Simulation summary

RuEu₂H₆ in Fm-3m, no. 225 by hybrid DFT (HSE06) → theoretical E_gap 1.84 eV
Cd(OH)2 in P-3m1 by hybrid DFT (HSE06) → theoretical E_gap 3.43 eV [experiment: Cd(OH)2 (P-3m1): band gap = 4.45 eV (nanostructure, 40 nm, optical absorption)]
CoMg₃Br₈ in R-3m, no. 166 by hybrid DFT (HSE06) → theoretical E_gap 3.77 eV
NiVKAs₂ in I-4m2, no. 119 by hybrid DFT (HSE06) → theoretical E_gap 0.85 eV
C₃₀H₁₈N₆ in P-1, no. 2 by hybrid DFT (HSE06) → theoretical E_gap 2.85 eV
Tl₂RbCsCl₈ in I-4, no. 82 by hybrid DFT (HSE06) → theoretical E_gap 3.86 eV
Zn₂IrNb in Pmmn, no. 59 by DFT (r2SCAN) → theoretical E_gap 0.00 eV
BiGaPd₄ in Pmna, no. 53 by hybrid DFT (HSE06) → theoretical E_gap 0.00 eV
Ti₂La₂SiO₉ in C2/m, no. 12 by hybrid DFT (HSE06) → theoretical E_gap 4.25 eV
ZnNi₉Ta₂ in P4/mmm, no. 123 by DFT (r2SCAN) → theoretical E_gap 0.00 eV
C₁₁H₁₅N₃O₇ in P-1, no. 2 by hybrid DFT (HSE06) → theoretical E_gap 3.12 eV
Fe₂SnP₃O₁₂ in R-3c, no. 167 by hybrid DFT (HSE06) → theoretical E_gap 1.18 eV
Ga₄Mg₇ in P-6m2, no. 187 by DFT (r2SCAN) → theoretical E_gap 0.00 eV
Zn₄B₆O₁₂Te in I-43m, no. 217 by hybrid DFT (HSE06) → theoretical E_gap 6.05 eV
Sc2Te3 in P21/m by hybrid DFT (HSE06) → theoretical E_gap 0.86 eV
GaRh₂Y₆ in Immm, no. 71 by DFT (r2SCAN) → theoretical E_gap 0.00 eV